compound; space group; system; measured; functional; remark; result
Au4Bi3Ge4Sb; No. 156; -; -; DFT (PBEsol); -; "DOS within ~0.4 eV of EF 0.457 states/eV per atom; modulus of rigidity (Hill average) 14.47 GPa; Hill-averaged Young's modulus 40.48 GPa; C11 82.03 GPa; C12 49.07 GPa; C13 64.72 GPa"
magnesium platinum gold antimonide (Mg4Pt3AuSb4); No. 215; -; -; DFT-LDA; doubtful; "DOS within ~0.4 eV of EF 0.297 states/eV per atom; enthalpy of mixing ΔH_mix from the F-43m end members MgPtSb and MgAuSb -24.91 meV per atom"
intermetallic Al4PtNi; No. 10; -; -; WC; -; DOS within ~0.4 eV of EF 0.352 states/eV per atom
iridium palladium oxide (IrPdO4); No. 65; -; -; vdW-DF; -; "DOS within ~0.4 eV of EF 0.627 states/eV per atom; spin polarization ratio near the Fermi energy 11.83 %; maximum local spin moment 0.340 μB"
ordered K2S0.5Se0.5; No. 166; -; -; r2SCAN meta-GGA; -; "volumetric mass density 2.066 g/cm3; avg. NN distance rNN 3.232 Å; a-axis length 5.338 Å; c 26.13 Å; mean distance between the K site and its first-shell neighbors 3.469 Å"
BaCu2GeSe4; No. 23; biaxially strained by +1.5% in the (001) plane; -; r2SCAN meta-GGA; -; cell volume per atom 26.6 Å^3/atom
GaO2SeY; No. 99; -; -; TM; doubtful: the cell isn't fully relaxed; cell volume per atom 16.4 Å^3/atom
intermetallic TaHfW3; No. 107; -; -; SevenNet-l3i5 (machine-learned potential); -; lowest optical phonon frequency at Γ (imaginary shown as negative) 83.52 cm⁻¹
yttrium lutetium oxide (YLuO4); No. 12; -; -; DFT (PBEsol); -; static dielectric constant 11.4
tetragonal WO3; P4/ncc; -2% biaxial strain in the (001) plane; unstrained WO3 (P4/ncc): volume = 13.74 Å³/atom (diffraction); MACE-MPA-0 (machine-learned potential); -; cell volume per atom 13.9 Å^3/atom
intermetallic RhNi2Sn; No. 123; -; -; HSE06 hybrid DFT; -; "DOS within ~0.2 eV of EF 0.254 states/eV per atom; spin polarization ratio near the Fermi energy -34.73 %; maximum local spin moment 0.684 μB"
Al2AsBP2; No. 119; +2% uniaxial deformation along [100]; -; PET-OMat-S (machine-learned potential); -; cell volume per atom 18.6 Å^3/atom
PtSeTe; No. 164; -2.25% uniaxial deformation along [1-100]; -; HSE06+D3(BJ); -; lowest optical phonon frequency at Γ (imaginary shown as negative) 50.13 cm⁻¹
V; No. 229; +1.5% uniaxial deformation along [111]; unstrained V (Im-3m): plasma energy = 4.9 eV (295 K, Drude fit), plasma energy = 4.92 eV (from infrared Drude fit, optical), plasma energy = 5.29 eV (from infrared Drude fit, optical); r2SCAN meta-GGA; -; "average electron speed at the Fermi level 4.079 10⁵ m/s; orientationally averaged unscreened plasma frequency 8.192 eV; basal-plane Drude plasma energy ħω_p 8.153 eV; free-carrier plasma energy in the c direction 8.270 eV; direction-averaged ρλ 3.515 10⁻¹⁶ Ω m²; resistivity–mean free path product in the basal plane 3.575 10⁻¹⁶ Ω m²"
LiVF6; C2/m; -; -; HSE06 hybrid DFT; -; theoretical band gap Eg 4.89 eV
CsMg4PAs2; P4/mmm; at 4.5 GPa; -; r2SCAN+D3(BJ); doubtful; static dielectric constant 10.4
Cl2Se2Th; No. 12; biaxially strained by +3% in the (001) plane, cell otherwise fixed; -; r2SCAN+D3(BJ); without LO-TO splitting; highest Γ-point phonon frequency 293 cm⁻¹
potassium lithium beryllium arsenide (KLiBe2As2); No. 164; -; -; DFT (PBEsol); -; E_form -0.42 eV atom⁻¹
intermetallic Ta6VCr2Co3; No. 71; -; -; DFT (PBEsol); without LO-TO splitting; highest Γ-point phonon frequency 287 cm⁻¹
ordered Mg0.5Cd0.5O; No. 160; at a pressure of 4 GPa; -; HSE06 hybrid DFT; -; theoretical band gap Eg 2.21 eV
aluminum gallium tin iodide (AlGaSnI6); No. 146; +0.5% uniaxial deformation along [1-100]; -; PET-OMat-S+D3(BJ) (machine-learned potential); -; cell volume per atom 39.7 Å^3/atom
intermetallic TiRhPdAg; No. 47; -; -; PET-MAD-S 1.6 (machine-learned potential); without LO-TO splitting; highest Γ-point phonon frequency 228 cm⁻¹
cesium scandium sulfide (CsScS2); No. 194; at a pressure of 6 GPa; -; r2SCAN meta-GGA; -; "a-axis length 3.744 Å; c 15.48 Å; volumetric mass density 4.275 g/cm3; avg. NN distance rNN 2.750 Å; shortest S–X distance (X in the first shell) 2.569 Å; longest S–X distance (X = first-shell neighbor) 2.569 Å"
scandium lutetium aluminum oxide (Sc2LuAlO6); No. 148; -; -; DFT (PBEsol); -; theoretical direct band gap 4.576 eV
calcium zinc oxide (Ca4ZnO5); No. 79; -; -; rigid-ion Morse (force field); -; cell volume per atom 12.8 Å^3/atom
ordered Sn0.25Si0.25Ge0.5; No. 25; at a pressure of 3 GPa; -; HSEsol; -; theoretical direct band gap 0.657 eV
Ge3S2Se3Sn2; No. 160; -; -; HSE06 hybrid DFT; doubtful: the gap is so narrow that the bands may be inverted; average electron effective mass 0.27 m_0
ordered ScTe0.5Se0.5; No. 187; -; -; DFT (PBEsol); -; E_form -1.43 eV atom⁻¹
CdCu2S4Si; No. 7; at the lattice parameters of Cu2ZnSiS4; -; r2SCAN meta-GGA; without LO-TO splitting; highest Γ-point phonon frequency 554 cm⁻¹
SiS2; P3221; at 3 GPa; SiS2 (I-42d) at ambient pressure: volume = 21.34 Å³/atom (diffraction); r2SCAN meta-GGA; -; cell volume per atom 20.2 Å^3/atom
Ba2GeO6Sn; No. 4; -; -; r2SCAN meta-GGA; -; "lowest optical phonon frequency at Γ (imaginary shown as negative) 41.63 cm⁻¹; average high-frequency dielectric constant 3.262; n∞ (orientational average) 1.806"
lithium iridium selenide (LiIrSe2); No. 166; -; -; HSE06 hybrid DFT; -; "theoretical direct band gap 1.913 eV; hole conductivity effective mass (directional harmonic mean) 1.166 m_0; modulus of rigidity (Hill average) 27.05 GPa; Hill-averaged Young's modulus 70.92 GPa; C11 161.1 GPa; C12 60.29 GPa"